Computed values

| formula | space group | experiment | functional | equilibrium volume at 300 K (r2SCAN + phonons) [Å3/atom] |
|---|---|---|---|---|
| Nd2Zn6SnGe2 | Amm2 | - | r2SCAN, at 300 K with vibrations | 19.80 |
| orthorhombic W4Al3B4 | Immm | - | r2SCAN+rVV10, at 300 K with vibrations | 11.37 |
| orthorhombic SrNiAl2 | Cmcm | - | r2SCAN, at 300 K with vibrations | 21.13 |
| MnCrN2 | P4/mmm | - | r2SCAN, at 300 K with vibrations | 9.15 |
| trigonal CuBe3AlO5 | P3m1 | - | r2SCAN, at 300 K with vibrations | 8.10 |
| orthorhombic NaN3 | Pnnm | - | r2SCAN, at 300 K with vibrations | 14.42 |
| orthorhombic HfZrNbAl | Amm2 | - | r2SCAN, at 300 K with vibrations | 19.70 |
| orthorhombic TbB3O6 | Pbcn | TbB3O6 (C2/c): volume 9.72 Å³/atom (293 K, diffraction) | r2SCAN, at 300 K with vibrations | 9.88 |
| tetragonal BaLa2ZnO5 | I4/mcm | volume 15.37 Å³/atom (diffraction) | r2SCAN, at 300 K with vibrations | 15.58 |
| orthorhombic MnFeNi2B4 | Pmm2 | - | r2SCAN, at 300 K with vibrations | 8.20 |
| monoclinic Li4ZnP2 | Cc | - | r2SCAN+rVV10, at 300 K with vibrations | 14.53 |
| tetragonal Be6SiO8 | P-42m | - | r2SCAN, at 300 K with vibrations | 7.66 |
| tetragonal Ni3Sb | I4/mmm | Ni3Sb (Pmmn): volume 13.02 Å³/atom (diffraction) | r2SCAN, at 300 K with vibrations | 12.76 |
| WPt3 | P63/mmc | - | r2SCAN, at 300 K with vibrations | 15.39 |
| cubic SrGaO3 | Pm-3m | - | r2SCAN, at 300 K with vibrations | 12.09 |
| hexagonal GaTi3N2 | P6_3/mmc | - | r2SCAN, at 300 K with vibrations | 11.88 |
| monoclinic FeCo4Ga | C2/m | - | r2SCAN, at 300 K with vibrations | 11.60 |
| rhombohedral Li4ZnGa2 | R3m | - | r2SCAN, at 300 K with vibrations | 15.08 |
| tetragonal HfCu | P4/nmm | - | r2SCAN, at 300 K with vibrations | 16.83 |
| orthorhombic ordered Sn0.75Ge0.25O2 | Immm | - | r2SCAN, at 300 K with vibrations | 11.48 |
| orthorhombic Na3N | Pnma | Na3N (Pm-3m): volume 26.37 Å³/atom (293 K, diffraction) | r2SCAN, at 300 K with vibrations | 18.54 |
| rhombohedral B18O21N4 | R32 | - | r2SCAN, at 300 K with vibrations | 42.70 |
| rhombohedral SmOF | - | - | r2SCAN, at 300 K with vibrations | 14.38 |
| CaB2C16 | Cmmm | - | r2SCAN, at 300 K with vibrations | 11.77 |
| rhombohedral LiBiSe2 | R-3m | - | r2SCAN+rVV10, at 300 K with vibrations | 24.49 |
| Hf3ZrNb2Al2 | Pmmm | - | r2SCAN, at 300 K with vibrations | 19.57 |
| Al10Si2O19 | Pm | - | r2SCAN, at 300 K with vibrations | 11.27 |
| rhombohedral MgAl2O4 | R-3 | MgAl2O4 (Fd-3m): volume 9.87 Å³/atom (diffraction) | r2SCAN, at 300 K with vibrations | 12.21 |
| monoclinic Sc4SnS8 | C2/m | - | r2SCAN, at 300 K with vibrations | 22.63 |